Calculated properties

At the TASK level, substitutional cadmium on the indium site in rock-salt InAs in #225 (1 out of 16) shows a density of states within about 0.4 eV of the Fermi level of 0.479 states/eV per atom.
According to HSE06 hybrid DFT, CuZnCr₄S₈ in #119 has a density of states within about 0.4 eV of the Fermi level of 0.225 states/eV per atom, a spin polarisation near the Fermi level of 68.92 % and a largest spin moment on one atom of 2.899 μB.
According to GGA-PBEsol, substitutional aluminum on the iron site (next to 4 Fe, 2 Pd and 6 Pt) in Fe₅Pt₄Pd in #10 (1 out of 20) has a density of states within about 0.4 eV of the Fermi level of 0.750 states/eV per atom, a spin polarisation near the Fermi level of -36.92 %, a net spin moment of the cell of 60.98 μB and a largest spin moment on one atom of 2.937 μB.
At the r²SCAN+rVV10 level, Cd substituting for Mg in MgY2N in P63/mmc (1 in 8) shows a density of states within about 0.4 eV of the Fermi level of 0.813 states/eV per atom.
According to r²SCAN+D3(BJ), cubic CuRh₂O₄ has a density of states within about 0.4 eV of the Fermi level of 0.683 states/eV per atom, a spin polarisation near the Fermi level of -45.38 % and a largest spin moment on one atom of 0.369 μB. Measurements on CuRh2O4 (I41/amd) find an ordered moment of 0.56 μB (for Cu, reduced by quantum fluctuations, at 4 K, by neutron diffraction, on a powder).
According to r2SCAN meta-GGA, a neutral Ba vacancy (5-fold site) in Ba4Ag2Ga in R-3m (28-atom cell) has a density of states within about 0.4 eV of the Fermi level of 0.795 states/eV per atom.
At the HSE06 hybrid DFT level, a neutral palladium vacancy in MnPdP in #129 (24-site supercell) shows a density of states within about 0.4 eV of the Fermi level of 0.330 states/eV per atom, a spin polarisation near the Fermi level of 9.55 %, a net spin moment of the cell of 20.95 μB and a largest spin moment on one atom of 3.062 μB.
According to HSE06 hybrid DFT, substitutional cobalt on the platinum site (site 5 of 6) in Pt₆Pd₄Si₅ in #5 (1 out of 12) has a density of states within about 0.4 eV of the Fermi level of 0.267 states/eV per atom.
At the r²SCAN+SOC level, substitutional scandium on the calcium site (12-fold site) in Ca₃Pd₉B₂Ge in #147 (1 out of 9) shows a density of states within about 0.4 eV of the Fermi level of 0.324 states/eV per atom.
At the HSE12s level, substitutional tin on the aluminum site in Nb₄AlC₃ in #194 (doped with 12.5% tin) shows a density of states within about 0.4 eV of the Fermi level of 0.272 states/eV per atom.
At the rMS-RPBEl level, YCu₆Ge₂ in #123 shows a density of states within about 0.4 eV of the Fermi level of 0.319 states/eV per atom.
At the r2SCAN meta-GGA level, a neutral tellurium-on-scandium antisite defect (5-fold site) in Sc₈P₃Te₃S in #166 (30-site supercell) shows a density of states within about 0.4 eV of the Fermi level of 0.425 states/eV per atom.
At the vdW-DF-cx level, Ge substituting for Al (next to 4 Al, 4 Nb and 4 Ti) in Ti3NbMoAl3 in P4mm (1 in 12) shows a density of states within about 0.4 eV of the Fermi level of 0.914 states/eV per atom.
At the r2SCAN meta-GGA level, Fe₃SnC in #221 shows a density of states within about 0.4 eV of the Fermi level of 0.832 states/eV per atom.
At the vdW-DF-C09 level, Si3C in P-3m1 shows a density of states within about 0.4 eV of the Fermi level of 0.210 states/eV per atom.
At the r²SCAN+SOC level, substitutional molybdenum on the vanadium site in ZrVAg in #129 (1 out of 8) shows a density of states within about 0.4 eV of the Fermi level of 0.835 states/eV per atom.
At the HSE06 hybrid DFT level, ScRh₄Ga₃ in #47 shows a density of states within about 0.4 eV of the Fermi level of 0.233 states/eV per atom.
According to r2SCAN meta-GGA, substitutional indium on the germanium site (site 10 of 12) in ordered Sn₀.₂₅Ge₀.₇₅ in #8 (1 out of 36) has a density of states within about 0.4 eV of the Fermi level of 0.102 states/eV per atom.
At the BEEF-vdW level, Hg4Sn2SiGeAs8 in Amm2 shows a density of states within about 0.4 eV of the Fermi level of 0.203 states/eV per atom.
At the HSE06 hybrid DFT level, hafnium on a lattice site (12-fold site) in β-W (1 out of 32) shows a density of states within about 0.4 eV of the Fermi level of 0.361 states/eV per atom.
According to GGA-PBEsol, YZn₂Ga₂ in #129 has a density of states within about 0.4 eV of the Fermi level of 0.255 states/eV per atom.
At the GGA-PBEsol level, LaAu₄Ag₂ in #139 shows a density of states within about 0.4 eV of the Fermi level of 0.488 states/eV per atom.
At the DFT-LDA level, substitutional cobalt on the iridium site in Ba₂Ir₃O₉ in #197 (1 out of 6) shows a density of states within about 0.4 eV of the Fermi level of 0.666 states/eV per atom, a spin polarisation near the Fermi level of -0.45 %, a net spin moment of the cell of 0.120 μB and a largest spin moment on one atom of 0.063 μB.
According to HSE06 hybrid DFT, substitutional hafnium on the zirconium site in Zr₂Co in #140 (1 out of 16) has a density of states within about 0.4 eV of the Fermi level of 0.721 states/eV per atom.
According to r2SCAN meta-GGA, Y₃IrAl₃SnGe in #143 has a density of states within about 0.4 eV of the Fermi level of 0.274 states/eV per atom.
According to HSE06 hybrid DFT, a neutral tantalum-on-nickel antisite defect in TaNi in #123 (32-site supercell) has a density of states within about 0.4 eV of the Fermi level of 0.730 states/eV per atom.
At the OFR2 level, a neutral scandium vacancy (site 1 of 3) in Sc₅SbBi₄ in #71 (30-site supercell) shows a density of states within about 0.4 eV of the Fermi level of 0.316 states/eV per atom.
According to mTASK, a neutral zirconium vacancy (next to 4 Cu and 3 P) in Zr₂CuP in #38 (28-site supercell) has a density of states within about 0.4 eV of the Fermi level of 0.524 states/eV per atom.
At the GGA-PBEsol level, substitutional bromine on the tellurium site (4-fold site) in ZrTiTe₃ in #2 (1 out of 18) shows a density of states within about 0.4 eV of the Fermi level of 0.704 states/eV per atom.
According to DFT-LDA, Ta₂VRu₅ in #55 has a density of states within about 0.4 eV of the Fermi level of 0.576 states/eV per atom.
According to r2SCAN meta-GGA, NbWCo4 in F-43m has a density of states within about 0.4 eV of the Fermi level of 1.020 states/eV per atom, a spin polarisation near the Fermi level of -16.10 % and a largest spin moment on one atom of 1.768 μB.
According to DFT-LDA, Sc₂AgGa in #123 has a density of states within about 0.4 eV of the Fermi level of 0.801 states/eV per atom.